Calculated properties

We ran AM05 on CuK4RbSb2 in R-3m and found that its computed energy band gap is 0.79 eV.
When Ba3FeNb2O9 in P-3m1 is calculated with PET-OMat-S (machine-learned potential) (remark: without LO-TO splitting), the highest-frequency Γ mode without LO–TO splitting is 744 cm^-1.
When AuCuSn in R-3m (in the CuInSn lattice) is calculated with vdW-DF2, the density of electronic states g(E) within roughly 0.2 eV on either side of the Fermi level is 0.377 states/eV per atom.
When CuO6Pb2W in C2/m is calculated with DFT (PBEsol), the largest local spin magnetic moment μ_spin is 0.573 μB.
We ran DFT (PBEsol) on A15 GeV3 in Pm-3n (uniaxial strain ∥ [110]: +3%) and found that its mean atomic volume is 13.1 Å³/atom. As measured, unstrained GeV3 (Pm-3n) has a volume of 13.48 Å³/atom (diffraction).
When Mg2S3SeZn2 in R3m is calculated with SCAN+rVV10, the conduction-band effective mass is 0.21 m_0.
When xenon in Fm-3m is calculated with HSE06+D3, the theoretical density is 3.043 g/cm^3, the mean nearest-neighbor separation is 4.662 angstrom, the cell length a is 6.593 angstrom and the average distance from the Xe site to its 12 nearest neighbors is 4.662 angstrom. Experimentally, Xe (Fm-3m) has a = 6.35 Å (fcc (Cu type), solid below -111.76 C). Experimentally, Xe (solid, Fm-3m) has a density of 3.78 g/cm³ (solid, cryogenic).
When Co2CuPd2 in I4mm is calculated with DFT-LDA, the density of electronic states g(E) within roughly 0.2 eV on either side of the Fermi level is 0.831 states/eV per atom, the electron spin polarization in an energy window around EF is -47.48 %, the largest local spin magnetic moment μ_spin is 1.742 μB and the μ_orb of the most magnetic element is 0.070 μB.
When Br2Cl2H2LiRb in C2 (uniaxial strain ∥ [010]: +2.4%) is calculated with DFT (PBEsol), the conduction-band effective mass is 0.41 m_0.
We ran DFT (r2SCAN) on GaNZr3 in Cmcm (uniaxial strain ∥ [001]: -2%) and found that its density of electronic states g(E) within roughly 0.2 eV on either side of the Fermi level is 0.546 states/eV per atom, its energy relative to the unstrained structure is 5.374 meV/atom and its stress along the uniaxial loading direction (positive for tension) is -4.997 GPa.
When BIn5P6 in C2/m (P = 5 GPa) is calculated with DFT (PBEsol), the distance from indium to the furthest atom in its first coordination sphere is 2.759 angstrom and the volumetric strain is -5.976 %.
When Fe2PbSi in P4/mmm is calculated with MS-B86bl, the density of electronic states g(E) within roughly 0.2 eV on either side of the Fermi level is 0.583 states/eV per atom, the mean Fermi velocity ⟨vF⟩ is 4.296 10⁵ m/s, the electron spin polarization in an energy window around EF is -42.29 % and the largest local spin magnetic moment μ_spin is 2.037 μB.
We ran DFT (PBEsol) on AgAuGa2Sm in P4/nmm and found that its electron spin polarization in an energy window around EF is 84.63 % and its largest local spin magnetic moment μ_spin is 5.454 μB.
We ran r²SCAN-L on Te4TiW in Cm and found that its density of electronic states g(E) within roughly 0.2 eV on either side of the Fermi level is 0.662 states/eV per atom.
We ran TM on orthorhombic barium metasilicate and found that its computed minimum direct band gap is 4.693 eV.
When Bi2ClNdO4 in P4/mmm is calculated with DFT (PBEsol), the electron spin polarization in an energy window around EF is 97.27 % and the largest local spin magnetic moment μ_spin is 2.762 μB.
We ran DFT-LDA on CdMgS2 in P3m1 (in the MgZnS2 lattice) and found that its hole effective mass mh* harmonically averaged over directions is 0.509 m_0.
When Ag3Br8Cu in R-3m (P = 1 GPa) is calculated with DFT (PBEsol), the reflectance at 589 nm is 29.87 %, the index of refraction n for 589 nm light is 1.225, the extinction coefficient k at 589 nm is 1.427, the index of refraction n for 193 nm light is 2.316 and the extinction coefficient k at 193 nm is 1.051.
We ran DFT (PBEsol) on potassium hexafluorobromate in R-3m and found that its E_form is -1.55 eV per atom.
When Hf3S8Zr in R-3m is calculated with SCAN0 (remark: doubtful: the step to a band edge, which was taken from another method's bands, may not hold here), the computed energy band gap is 2.65 eV.
When RuScTi in Pmmm is calculated with PET-OMat-S (machine-learned potential), the compression modulus is 106 GPa.
We ran PBE0 on cesium hexachloroniobate(V) in R-3m and found that its computed minimum direct band gap is 4.164 eV.
We ran MACE-MPA-0 (machine-learned potential) on Ca7O2Sb3 in I4/mmm (in the Ca7Bi3O2 lattice) and found that its c44 is 27.91 GPa, its Poisson's ratio (Hill) is 0.208, its longitudinal sound velocity vl (polycrystalline) is 4.571 km s⁻¹, its transverse elastic wave velocity in the polycrystal is 2.774 km s⁻¹ and its ΘD (elastic) is 307.3 K.
We ran DFT (PBEsol) on Se4Ta2V in C2/m and found that its theoretical density is 9.205 g/cm^3, its mean nearest-neighbor separation is 2.544 angstrom, its cell length a is 13.56 angstrom, its lattice parameter b is 3.428 angstrom, its lattice parameter c is 6.260 angstrom and its β (conventional cell) is 115.4 deg.